Simulation summary

crystal; symmetry; system; measured; theory; remark; result
SrMgZnGa2; I-4m2; -; -; HSE06; -; lowest zone-center optical phonon frequency (negative if imaginary) 92.29 cm-1
Al4P2AsSb; I-4; -; -; GGA-PBEsol; -; ΔEf -0.39 eV atom⁻¹
WVS3Se; P3m1; +0.5% biaxial strain in the (0001) plane; -; PBEsol+DMFT; -; "largest long-lived d-shell local moment in the paramagnetic state 0.524 μB; largest instantaneous d-shell moment m_inst 1.825 μB; quasiparticle mass renormalisation 1.506"
TiRhCo4; F-43m; -; -; GGA-PBEsol; without LO-TO splitting; highest optical phonon frequency at Γ 400 cm-1
orthorhombic ZnGeN2; -; (001) in-plane biaxial strain of +0.75%; unstrained ZnGeN2 (Pna21): volume = 11.40 Å³/atom (diffraction); SOGGA11; -; mean atomic volume 11.4 Å³/atom
NaLiMgSe2; I-4m2; -; -; vdW-DF-cx; -; ΔEf -1.22 eV atom⁻¹
delafossite ScCuO2; R-3m; -; optical gap = 3.88 eV (3-layer polytype, powder, UV-vis absorption spectra); rVV10; -; computed band gap Eg 2.26 eV
CsCd2GaSe4; I-42m; -; -; r2SCAN+D3(BJ)-ATM; -; mean atomic volume 29.1 Å³/atom